{"compound": "RuLiO₃", "space_group": "No. 148", "method": "r2SCAN", "atomic volume [Å³ per atom]": 10.5}
{"compound": "C₄H₆O₂Se₂", "space_group": "No. 2", "method": "r2SCAN+D3(BJ)", "remark": "doubtful", "electron effective mass m* [m_e]": 4.60}
{"compound": "Pt₄Si₅", "space_group": "No. 139", "method": "PBEsol", "atomic volume [Å³ per atom]": 14.4}
{"compound": "RuSrO₃", "space_group": "No. 186", "system": "under 15 GPa", "measured": "RuSrO3 (Pnma) at ambient pressure: volume = 12.08 Å³/atom (diffraction)", "method": "PBEsol", "atomic volume [Å³ per atom]": 11.5}
{"compound": "C₁₄H₈N₂Se₃", "space_group": "No. 29", "system": "under 4 GPa", "method": "r2SCAN+D3(BJ)", "calculated smallest direct gap [eV]": 1.314}
{"compound": "WTaS₃Se", "space_group": "No. 156", "method": "rVV10", "atomic volume [Å³ per atom]": 20.0}
{"compound": "InLi₂ICl₂", "space_group": "No. 121", "method": "PBEsol", "frequency of the lowest Γ-point optical mode (negative values denote imaginary frequencies) [cm-1]": 11.54, "⟨ε∞⟩": 4.213, "isotropically averaged refractive index n(λ → ∞)": 2.053}
{"compound": "CoPtNi2Si4", "space_group": "I4mm", "system": "+2.4% biaxial strain in the (001) plane", "method": "HISS", "atomic volume [Å³ per atom]": 11.9}
{"compound": "lithium niobate-type TiMgO₃", "system": "biaxial ε∥ = +2%, (0001) plane", "measured": "unstrained TiMgO3 (R-3): volume = 10.26 Å³/atom (diffraction)", "method": "r2SCAN", "atomic volume [Å³ per atom]": 10.5}
{"compound": "Cu2Sb-type AlMnGe", "method": "r2SCAN", "remark": "doubtful: it includes the strain energy of another functional's geometry", "ΔHf [eV per atom]": -0.18}
{"compound": "Ni₂Co₇Y₃", "space_group": "No. 166", "method": "r2SCAN", "remark": "doubtful", "atomic volume [Å³ per atom]": 14.5}
{"compound": "Al₂Zr₂C₃", "space_group": "No. 12", "method": "WC", "DOS within ~0.2 eV of EF [states/eV per atom]": 0.327}
{"compound": "Pd2MnGa", "space_group": "Fm-3m", "system": "at 20 GPa", "method": "PBEsol", "⟨vF⟩ [10⁵ m/s]": 6.283, "maximum atom-resolved spin moment [Bohr magnetons]": 3.571}
{"compound": "C₁₄H₉I", "space_group": "No. 62", "system": "under 6 GPa", "method": "r2SCAN+D4+SOC", "remark": "doubtful", "hole effective mass (harmonic mean over directions) [m_e]": 1.590}
{"compound": "Mg₂BaSi₂O₇", "space_group": "No. 15", "system": "ε_biax = +4.5% in the (001) plane, all other strains zero", "method": "rigid-ion Morse (force field)", "energy relative to the unstrained structure [meV/atom]": 15.65, "⟨σ∥⟩ (tension positive) [GPa]": 3.099}
{"compound": "Al₆RuRh₅", "space_group": "No. 65", "method": "PBEsol", "bulk modulus B0 [GPa]": 215}
{"compound": "palmierite-type Nb₂Ba₃O₈", "space_group": "No. 166", "system": "biaxial ε∥ = -1%, (0001) plane", "method": "r2SCAN", "calculated smallest direct gap [eV]": 5.435}
{"compound": "GaAl₂Pd₃Zr₃", "space_group": "No. 38", "method": "PBEsol", "calculated E_gap [eV]": 0.00}
{"compound": "C2F3N", "space_group": "P21/c", "system": "at 1.5 GPa", "method": "DD-PBE0", "calculated smallest direct gap [eV]": 11.94}
{"compound": "HfScCu2Si2", "space_group": "P21/m", "system": "+2.4% biaxial strain in the (100) plane", "method": "PBEsol", "DOS within ~0.4 eV of EF [states/eV per atom]": 0.454, "energy relative to the unstrained structure [meV/atom]": 15.10, "⟨σ∥⟩ (tension positive) [GPa]": 6.502}
{"compound": "Ti₄HfC₄P", "space_group": "No. 139", "system": "lattice fixed to that of HfZr₄C₄P", "method": "LDA", "DOS within ~0.2 eV of EF [states/eV per atom]": 0.257}
{"compound": "Au₃Pt₄", "space_group": "No. 146", "method": "HSE06", "DOS within ~0.2 eV of EF [states/eV per atom]": 0.441}
{"compound": "Ir₄MnCe₂As₃", "space_group": "No. 115", "method": "MACE-MPA-0 (machine-learned potential)", "remark": "not the ground state", "bulk modulus B0 [GPa]": 164}
{"compound": "ZnAgCsSe₂", "space_group": "No. 67", "method": "r2SCAN", "crystallographic density Dx [g/cm3]": 5.235, "average nearest-neighbour interatomic distance [angstrom]": 2.735, "cell length a [angstrom]": 6.179, "cell length b [angstrom]": 14.24, "lattice parameter c [angstrom]": 6.690, "Ag-site bond length averaged over the 2 nearest neighbours [angstrom]": 2.486}